Compound & Space group & System & experimental value & Method & Remark & Result \\
\hline
CuAuSn8 & C222 & - & - & optPBE-vdW & - & density of states within about 0.2 eV of the Fermi level 0.505 states/eV per atom \\
tantalum phosphide & I41md, tetragonal & +1.6% biaxial strain in the (001) plane, other dimensions held & unstrained TaP (I41md): highest zone-centre phonon 411 cm⁻¹ (single crystal, Raman at room temperature) & DFT-r2SCAN & without LO-TO splitting & top optical phonon 398 cm⁻¹ \\
InScY2N4 & P4mm, tetragonal & +2% biaxial strain in the (001) plane & - & DFT-PBEsol & - & theoretical band gap 0.4 eV \\
CuV3N & Pm-3m, cubic & - & - & DFT-HSE06 & without LO-TO splitting & top optical phonon 788 cm⁻¹ \\
Rh3Ta2Y & P4/mmm, tetragonal & - & - & PET-OMat-S (machine-learned potential) & without LO-TO splitting & top optical phonon 153 cm⁻¹ \\
Hf3STe2Se3 & P1, triclinic & - & - & rVV10 & - & energy of mixing from Hf3SSe5 and Hf3STe5 in the R3 structure 6.797 meV/atom \\
VCu3Se3Te & R3m, rhombohedral & - & - & optB88-vdW & - & hole mass (harmonic mean over directions) 0.516 m_e \\
zinc sulfide & P3m1, trigonal & - & ZnS (phase not stated): density 4100 kg/m³ (Ag-activated scintillator) & DFT-r2SCAN & - & lattice constant a 3.808 Å; lattice constant c 24.94 Å; density 4.133 g/cm³; mean distance to the nearest neighbour 2.333 Å \\